Computed values

Crystal & Theory & Result & lab value \\
\hline
AlB2-type HoB2 & r2SCAN+D3 & formation energy from the elements -0.71 eV atom⁻¹ & - \\
galena (PbS) & LAK & isotropic shear modulus 29.7 GPa; polycrystalline Young's modulus E 74.9 GPa; orientation-averaged Poisson's ratio 0.263; single-crystal elastic constant C11 117 GPa; single-crystal elastic constant C12 20.4 GPa; single-crystal elastic constant C13 20.4 GPa & shear modulus 31.9 GPa (295 K, Voigt-Reuss-Hill average of measured elastic constants), Young's modulus 71.5 GPa (galena), Poisson's ratio 0.27 (295 K, Voigt-Reuss-Hill average of measured elastic constants), C11 127 GPa (galena, single crystal, 298 K), C12 28.9 GPa (galena, 298 K) \\